We ran PBEsol+D3(BJ)+SOC on wurtzite cadmium monosulfide (P6_3mc) (+1% biaxial strain in the (11-20) plane) and found that its calculated direct band gap is 0.927 eV. Experimentally, unstrained CdS (wurtzite, P63mc) has a band gap of 2.42 eV (at Γ).
When orthorhombic magnesium silicon nitride (Pna2_1) is calculated with r2SCAN, the maximum distance from Si to its first-shell neighbors is 1.758 Å.
We ran optB86b-vdW on orthorhombic TaPt (Cmcm) (+3% biaxial strain in the (010) plane, other dimensions held) and found that its DOS within ~0.2 eV of E_F is 0.879 states/eV per atom and its Fermi velocity averaged over the Fermi surface is 3.091 10⁵ m/s.
We ran PBEsol on monoclinic Cu4Zr2Se3S3 (Cm) (-3% biaxial strain in the (001) plane) and found that its lowest ω_opt(Γ) (< 0 if imaginary) is 48.34 cm⁻¹.
We ran r2SCAN on cubic Zr3SnO (Pm-3m) (remark: without LO-TO splitting) and found that its ω_max(Γ) is 445 cm⁻¹.
When orthorhombic Sc2Ni3Rh3B4 (Cmmm) is calculated with AM05 (remark: doubtful: it includes the strain energy of another functional's geometry), the formation energy referenced to the P6/mmm phases of ScRh3B2 and ScNi3B2 is 13.35 meV/atom.
When SrCa4CdSe6 (C2/m) (-3.6% biaxial strain in the (010) plane) is calculated with r²SCAN+SOC, the calculated direct band gap is 2.443 eV.
We ran HSE06 on tetragonal Y3AgGa2 (P4/mmm) and found that its DOS within ~0.2 eV of E_F is 0.463 states/eV per atom.
When Cd2SSe (Pmc21) is calculated with r2SCAN, the lowest ω_opt(Γ) (< 0 if imaginary) is 35.10 cm⁻¹, the orientation-averaged phonon thermal conductivity at 300 K is 7.923 W/mK and the average lattice thermal conductivity of the isotopically pure crystal at 300 K is 8.095 W/mK.
When SrSn2As2 (C2/m) is calculated with mBEEF, the cell volume per atom is 28 Å³/atom. Experiment gives SrSn2As2 (R3m) a volume of 27.27 Å³/atom (diffraction).
When hexagonal GeSi3 (P-6m2) (-1% biaxial strain in the (0001) plane) is calculated with HSE06, the calculated bandgap energy is 0.9 eV.
When tetragonal TiZn2Ga (P4/mmm) is calculated with vdW-DF2, the cell volume per atom is 16 Å³/atom.
We ran LDA on GaAlPSb (I212121) and found that its electron band mass is 0.12 mₑ.
When monoclinic Sr2ZnIn3 (Cm) (on the lattice of Sr2MgIn3) is calculated with HSE06, the DOS within ~0.2 eV of E_F is 0.319 states/eV per atom.
When Ba3SrNb2O9 (P-3m1) (-2.4% biaxial strain in the (0001) plane) is calculated with LDA, the calculated bandgap energy is 3.0 eV.
When NaCl-type baria (+2.4% uniaxial strain along [001], other dimensions held) is calculated with r2SCAN, the calculated bandgap energy is 2.4 eV. As measured, unstrained BaO (NaCl structure, Fm-3m) has a band gap of 3.98 eV (2 K, direct, at X).